Computed values

Au3HfPdSc in Imm2; DFT (r2SCAN); formation enthalpy: -0.83 eV atom⁻¹
CaInNi2Zn2 in P-3m1; WC; electronic density of states near the Fermi level (within about 0.2 eV): 0.422 states/eV per atom
Tl2CaF4 in I4/mmm; HSEsol; electron band mass: 0.50 m_e
InPd in Pm-3m, (111) plane strained biaxially by +1%; DFT (r2SCAN); electronic density of states near the Fermi level (within about 0.2 eV): 0.316 states/eV per atom; average vF: 11.04 10⁵ m/s; E(ε) − E(0): 1.615 meV/atom; mean in-plane stress (negative in compression): 1.860 GPa
K2LiNaTe4Zn2 in C222; hybrid DFT (HSE06); calculated electronic band gap: 2.12 eV
SnSr2 in Fm-3m; DFT (LDA); V/N: 39.7 Å3/atom; vs measured: SnSr2 (Pnma): volume = 37.95 Å³/atom (diffraction)
Al5Ti in C2/m, in the NiAl5 lattice; MS2; calculated electronic band gap: 0.00 eV
Cd2STe in Pmn2_1, external pressure of 2 GPa; DFT (PBEsol); V/N: 28.0 Å3/atom
Ga3S2SeTe3Tl3 in P1; rVV10; frequency of the lowest Γ-point optical mode (negative values denote imaginary frequencies): 26.07 1/cm
C2FeN2S2 in C2/m, [100] axis strained by +1.5%, remaining dimensions unchanged; rVV10 (remark: not the ground state); frequency of the lowest Γ-point optical mode (negative values denote imaginary frequencies): 117.2 1/cm
Hf4S6Se4Ti in P3m1, [1-100] axis strained by +1%, remaining dimensions unchanged; DFT (LDA); calculated smallest valence-to-conduction band gap at the same k-point: 0.202 eV
3R-tantalum(IV) sulfide in R3m, (0001) biaxial strain, ε∥ = +2%, ε⊥ = 0; HSE06+D3(BJ); calculated electronic band gap: 0.00 eV
Y3CuPd2In3 in P-6; PET-MAD-S 1.6 (machine-learned potential); incompressibility: 79 GPa
W2Pt in I4/mcm; EAM (force field); G_VRH: 118.0 GPa; E_Hill: 316.8 GPa; single-crystal elastic constant C11: 435.1 GPa; single-crystal elastic constant C12: 290.3 GPa; single-crystal elastic constant C13: 263.6 GPa; single-crystal elastic constant C33: 524.0 GPa
As2Ba3N8O6P4 in P-1, under uniaxial strain of +2.4% in the [001] direction; DFT (PBEsol); E(ε) − E(0): 3.497 meV/atom; σ (uniaxial, tension positive): 3.442 GPa
Hf2NZr in Cmmm, under uniaxial strain of +1.2% in the [010] direction; DFT (r2SCAN); frequency of the lowest Γ-point optical mode (negative values denote imaginary frequencies): 114.2 1/cm
tin(IV) sulfide (SnS2) in R-3m, (0001) plane strained biaxially by -0.8%; r²SCAN+D3(BJ) (remark: without LO-TO splitting); maximum zone-center phonon frequency (no LO-TO splitting): 368 1/cm; vs measured: unstrained SnS2 (P-3m1): highest zone-centre phonon = 339 cm⁻¹ (single crystal, room-temperature far-infrared reflectivity)
palladium (Pd), under uniaxial strain of -0.8% in the [111] direction; rSCAN; basal-plane ρλ: 4.560 10⁻¹⁶ Ω m²; ρ0λ along c: 4.170 10⁻¹⁶ Ω m²; E(ε) − E(0): 0.508 meV/atom; σ (uniaxial, tension positive): -1.419 GPa
Br2HK in R-3m; vdW-DF-cx (remark: without LO-TO splitting); maximum zone-center phonon frequency (no LO-TO splitting): 1079 1/cm
SnGe2SiO8 in Immm; DFT (r2SCAN) (remark: doubtful: two programs disagree under PBEsol); frequency of the lowest Γ-point optical mode (negative values denote imaginary frequencies): 71.07 1/cm
KLiNaSe4V in I-4; DFT (r2SCAN) (remark: doubtful: two programs disagree under PBEsol); reciprocal of the direction-averaged inverse hole effective mass: 0.951 m_e
Au2BiGe2Sb in Pm, under uniaxial strain of +1% in the [001] direction; DFT (PBEsol); electronic density of states near the Fermi level (within about 0.2 eV): 0.444 states/eV per atom
LaPSY in R3m; PET-OMAD-S (machine-learned potential); V/N: 23.4 Å3/atom
Cu2NiSe4Si in Fmm2; DFT (r2SCAN) (remark: doubtful: it includes the strain energy of another functional's geometry); formation enthalpy: -0.33 eV atom⁻¹